HSE06 run on Ba1 Hf2 O6 Pb1 (Imm2) finished: theoretical band gap = 4.90 eV
r2SCAN run on galena (PbS) (Fm-3m), (110) surface, 6.3 Å film finished: theoretical band gap = 0.00 eV; vs measured: bulk PbS (Fm-3m): band gap 0.41 eV (powder, diffuse reflectance)
HSE06 run on (110) Ag2 Bi1 Sb1 Se4 surface (Imma), 8.6-Å-thick slab finished: theoretical band gap = 0.73 eV
vdW-DF-cx+SOC run on CsCeS2 (R-3m), (11-20) surface, 4.2 Å film (remark: doubtful: the gap is so narrow that the bands may be crossed or inverted) finished: theoretical band gap = 0.04 eV
PBEsol run on (100) Ca1 Cl3 Rb1 surface (I4/mcm), 14.7-Å-thick slab finished: theoretical band gap = 4.94 eV
HSE06 run on Al2 Au1 Ti3 (Cmmm) finished: theoretical band gap = 0.00 eV
HISS run on HfIn2, (010) film, about 14 Å thick, with Sn for the outermost In finished: theoretical band gap = 0.00 eV
TM run on (112̄0) Au2 Mg1 Sc1 Si2 surface (P6̄m2), 4.2-Å-thick slab finished: theoretical band gap = 0.00 eV
vdW-DF-C09 run on Mo1 Nb2 S8 Zr1 (Pmm2) finished: theoretical band gap = 0.00 eV
HISS run on Mo4 Nb3 Ta3 W4 (Cmmm) finished: theoretical band gap = 0.00 eV
r2SCAN+rVV10 run on SrAl2Po4 (I422) finished: theoretical band gap = 1.15 eV
HSE06 run on FeCo2Ga (Fm-3m) finished: theoretical band gap = 0.00 eV; vs measured: band gap 0 eV (metallic, no gap)
HSE06 run on SrCuAlN (P4/nmm) finished: theoretical band gap = 0.00 eV
HISS+SOC run on Cd4 Po2 S1 Se1 (I4̄) finished: theoretical band gap = 0.48 eV
HSE06 run on Co1 Fe2 Ni3 (P3̄m1) finished: theoretical band gap = 0.00 eV
HSE06 run on (112̄0) Au1 Ba2 P1 surface (R3̄m), 4.6-Å-thick slab finished: theoretical band gap = 1.73 eV
HSE06 run on Nb1 S8 Se2 W4 (Cm), sheet, N = 2 layers finished: theoretical band gap = 0.00 eV
HSE03 run on PdTl2F6 (Fm-3m), (110) surface, 12.1 Å film finished: theoretical band gap = 3.52 eV
PBEsol run on (010) Ge1 S5 Sc6 surface (C2/m), 16.5-Å-thick slab finished: theoretical band gap = 0.00 eV
HSE06 run on wurtzite-stannite Cu₂ZnGeS₄ finished: theoretical band gap = 1.91 eV; vs measured: band gap 2.1 eV (orthorhombic)
HSEsol run on Y4InS3 (I4/mmm) finished: theoretical band gap = 0.00 eV
PBEsol run on K1 N1 O2 (P2₁/c) finished: theoretical band gap = 2.56 eV
LDA run on AlB2PAs2 (Imm2), (100) surface, 7.0 Å film finished: theoretical band gap = 0.61 eV
HSE12 run on BaPt (P63/mmc), (11-20) surface, 10.0 Å film finished: theoretical band gap = 0.00 eV
GAM run on Al3 Ni1 Pt1 (P3m1) finished: theoretical band gap = 0.00 eV
PBEsol run on Si1 Y1 (Cmcm) finished: theoretical band gap = 0.00 eV
PBEsol run on Ca1 Se1 Te1 Y1 (R3m) finished: theoretical band gap = 0.00 eV
HSE06 run on (112̄0) Mg1 Pb2 S5 Sn2 surface (R3m), 8.0-Å-thick slab finished: theoretical band gap = 2.12 eV
r2SCAN run on CaAu2SiGe (Fmm2) finished: theoretical band gap = 0.00 eV
r2SCAN run on (110) Ga1 Ni2 Sb1 Zr2 surface (I4̄2d), 6.3-Å-thick slab finished: theoretical band gap = 0.00 eV
HISS run on SrCo2Sb2 (I4/mmm) finished: theoretical band gap = 0.00 eV
HSE06 run on Ag1 I1 Te1 (C2/m) finished: theoretical band gap = 1.19 eV